Computed values

Q: What does r2SCAN+rVV10 give for the (100) surface plane of monoclinic Sr3PdCu in P21/m, no. 11 (14.1 Å thick)?
A: The calculated band gap is 0.0 eV.

Task: estimate the HISS result for monoclinic Ba2InTe4 in P21/m, no. 11.
Answer: calculated band gap 0.0 eV

Task: estimate the HSE06 hybrid DFT result for the (001) surface of IrBiSe in P213 (6.3 Å film).
Answer: ionization potential (IP) 5.0 eV

Q: What does r2SCAN meta-GGA give for the (100) surface plane of orthorhombic LaFe2AlO6 in Imm2, no. 44 (11.1 Å thick)?
A: The E_vac − E_CBM is 5.0 eV.

Q: What does MEAM (force field) give for CoFe3Ni8 in Fmmm?
A: The cell volume per atom is 11 A^3/atom.

Task: estimate the HSE06 hybrid DFT result for cadmium substituting for aluminum (CdAl) (4-fold site) in monoclinic CaAl2SiO6 in Cc, no. 9 (1 out of 8).
Answer: calculated maximum bandgap in the neighbourhood of the Fermi energy 3.677 eV, calculated E_LUMO − E_HOMO 1.686 eV, total spin magnetic moment of the cell 1 μ_B and highest spin magnetic moment among all atomic sites 0.704 μ_B

Task: estimate the DFT (PBEsol) result for the neutral lanthanum self-interstitial (La_{i}) in hexagonal La3CrAlS7 in P63, no. 173 (supercell of 24 atoms) (remark: doubtful: the moment doesn't fit the electron count, so bands are partly filled on this k-mesh).
Answer: total spin magnetic moment of the cell 0.821 μ_B and highest spin magnetic moment among all atomic sites 1.776 μ_B

Q: What does GFN1-xTB (tight binding) give for tetragonal PtS in P42/m, no. 84?
A: The cell volume per atom is 18 A^3/atom.
Experimentally, PtS (P42/mmc) has a volume of 18.36 Å³/atom (diffraction).

Task: estimate the HISS result for tetragonal YbMn2Ge2 in I4/mmm, no. 139.
Answer: net magnetization 1.6 μ_B/atom

Q: What does PET-MAD-S 1.6 (machine-learned potential) give for the (100) surface plane of tetragonal Ag3In in I4/mmm, no. 139 (4.2 Å thick)?
A: The E_surf is 0.9 J/m².

Q: What does DFT (PBEsol) give for Au4Ag3Cd2 in C2/m (remark: doubtful)?
A: The density of electronic states g(E) within roughly 0.4 eV on either side of the Fermi level is 0.254 states/eV per atom.

Q: What does r2SCAN meta-GGA give for hexagonal LaNiPt3Ga6 in P-6m2, no. 187?
A: The formation energy is -0.8 eV atom⁻¹.

Q: What does HSE06 hybrid DFT give for a neutral B interstitial in MgNi4Zn in F-43m (24-atom cell, from the pure elements) (remark: doubtful: it includes the strain energy of another functional's geometry)?
A: The defect formation energy is 0.4 eV.

Task: estimate the vdW-DF2 result for orthorhombic Mg2GeO4 in Fddd, no. 70.
Answer: m_e* 0.35 m_0

Task: estimate the optB86b-vdW result for Nb5Si3 in Fmmm.
Answer: density of electronic states g(E) within roughly 0.4 eV on either side of the Fermi level 0.425 states/eV per atom

Q: What does PBEsol+D3(BJ) give for the (010) surface of BaAu2GeTe4 in I222 (11.9 Å film) (remark: doubtful: it includes the strain energy of another functional's geometry)?
A: The E_surf is 0.5 J/m².

Task: estimate the HSE06 hybrid DFT result for the (001) surface plane of orthorhombic TiAu2Zn2 in Cmcm, no. 63 (8.6 Å thick) (remark: doubtful: it includes the strain energy of another functional's geometry).
Answer: E_surf 1.3 J/m²

Task: estimate the PET-OMat-S (machine-learned potential) result for La substituting for Y in Y2Rh3PdGa4 in C222 (1 in 6).
Answer: ΔE_sub -0.1 eV

Q: What does HSE06 hybrid DFT give for a thin (110)-oriented layer of LiCaCoH6 (roughly 9 angstroms thick)?
A: The calculated minimum vertical band gap is 4.360 eV.

Q: What does DFT-LDA give for the (110) surface plane of orthorhombic In3As2Sb in Cmc21, no. 36 (4.3 Å thick) (remark: doubtful: it includes the strain energy of another functional's geometry)?
A: The E_surf is 0.5 J/m².

Task: estimate the WC result for tetragonal LaAuAlGa5 in P4mm, no. 99.
Answer: calculated band gap 0.0 eV

Task: estimate the DFT (PBEsol) result for P substituting for N (next to 1 Ga, 2 Ge and 1 Zn) in Zn3Ga2Ge3N8 in P-4 (1 in 16) (remark: doubtful: the cell isn't fully relaxed).
Answer: ΔE_sub 2.0 eV

Task: estimate the DFT (PBEsol) result for monoclinic RuIr3Pt2Ni2Si8 in Cm, no. 8.
Answer: cell volume per atom 13 A^3/atom

Q: What does DFT (PBEsol) give for the (001) surface plane of tetragonal LaRhBN in P4/nmm, no. 129 (7.5 Å thick)?
A: The E_surf is 1.1 J/m².

Task: estimate the r2SCAN+SOC result for a neutral Sr vacancy in SrCa6Mg2 in P4/mmm (36-atom cell, from the pure elements) (remark: doubtful: it includes the strain energy of another functional's geometry).
Answer: defect formation energy 2.2 eV

Q: What does DFT (PBEsol) give for the (001) surface of Na2IrO4 in C2/m (15.7 Å film) (remark: doubtful)?
A: The work function φ is 4.3 eV.

Task: estimate the DFT (PBEsol) result for Ti3Sn in Pm-3m.
Answer: density of electronic states g(E) within roughly 0.4 eV on either side of the Fermi level 1.468 states/eV per atom

Task: estimate the MACE-MPA-0 (machine-learned potential) result for orthorhombic In2GaAl2B3P8 in P222, no. 16.
Answer: bulk elastic modulus 84 GPa

Task: estimate the rev-vdW-DF2 result for the (100) surface plane of tetragonal TaPd2Cu in I4/mmm, no. 139 (5.8 Å thick).
Answer: density of electronic states g(E) within roughly 0.2 eV on either side of the Fermi level 1.198 states/eV per atom

Task: estimate the DFT (PBEsol) result for a neutral sulfur monovacancy (VS) in rhombohedral Sc2CS in R-3m, no. 166 (28-atom cell, chemical potentials of the pure elements).
Answer: defect formation energy 3.9 eV

Q: What does DFT (PBEsol) give for the (10-10) surface plane of hexagonal In2AlAs3 in P63mc, no. 186 (7.3 Å thick)?
A: The E_vac − E_CBM is 4.0 eV.

Q: What does PET-MAD-S 1.6 (machine-learned potential) give for fluorine substituting for nitrogen (FN) (site 1 of 2) in trigonal Ta2N in P-31m, no. 162 (1 out of 9)?
A: The ΔE_sub is 2.6 eV.